Calculations on ordered Ga₀.₂₅Al₀.₇₅N (Pm) (uniaxial strain ε = +1.2% along [100]) with DFT (PBEsol) yield a mean atomic volume of 10.8 Å^3/atom. Calculations on ordered Hf₀.₅Zr₀.₅O₂ (P-4m2) ((001) plane strained biaxially by +0.5%) with DFT (PBE) yield a mean atomic volume of 11.4 Å^3/atom. With DFT (PBEsol), we obtain for CdZnSSe (Pmm2) ((010) plane strained biaxially by -1%) a mean atomic volume of 23.1 Å^3/atom. Calculations on copper(II) selenide (P4₂/mmc) with PBE+D4 yield a mean atomic volume of 20.8 Å^3/atom. Experimentally, CuSe (P63/mmc) has a volume of 19.31 Å³/atom (diffraction). With DFT (PBE), we obtain for Ba₂SbTaO₆ (P4/mmm) (at 8 GPa) a mean atomic volume of 14.6 Å^3/atom. With rev-vdW-DF2, we obtain for B₂NP (R-3m) a mean atomic volume of 7.9 Å^3/atom. With vdW-DF-C09, we obtain for Sn5STe4 (I4/mmm) a mean atomic volume of 30.5 Å^3/atom. With MACE-MPA-0 (machine-learned potential), we obtain for Sc₂InGaO₆ (R3) ((11-20) plane strained biaxially by +2%) a mean atomic volume of 12.0 Å^3/atom.